Compound & Space group & Functional & Bulk modulus [GPa] & experiment \\
\hline
CaIrO₃ & P6₃22 & r2SCAN & 115 & CaIrO3 (Cmcm): bulk modulus = 180.2 GPa (powder, in situ x-ray diffraction under pressure) \\